| compound | space group | expt. | functional | result |
|---|---|---|---|---|
| perovskite CaTcO$_{3}$ | - | volume = 11.53 Å³/atom (4 K, diffraction) | r2SCAN+rVV10 | V/N 11.5 Å³/atom |
| Cs$_{3}$Mg$_{2}$F$_{7}$ | No. 139 | - | HSE | calculated bandgap energy 8.60 eV |
| CuAlI$_{4}$ | No. 112 | - | GGA-PBE | V/N 39.5 Å³/atom |
| AuLuCs<sub>2</sub>Br<sub>6</sub> | Fm-3m | - | r2SCAN+rVV10 | density ρ 5.47 g/cm3; formation energy ΔE$_{cp}$ relative to the most competing phases 105 meV atom⁻¹; E$_{coh}$ 3.53 eV atom⁻¹ |
| CsFe2O4 | Cm | - | r2SCAN+U | E$_{form}$ -1.53 eV atom⁻¹ |
| monoclinic Ca2CrRuO6 | P2_1/c | - | r²SCAN | calculated minimum direct band gap 0.62 eV |
| UWO$_{5}$ | No. 17 | - | r2SCAN+U | E$_{form}$ -2.82 eV atom⁻¹ |
| ScZr3 | Pm-3m | - | GGA-PBE | density ρ 5.69 g/cm3; formation energy ΔE$_{cp}$ relative to the most competing phases 55 meV atom⁻¹; E$_{coh}$ 5.65 eV atom⁻¹; Fermi-level density of states 1.55 per eV per atom |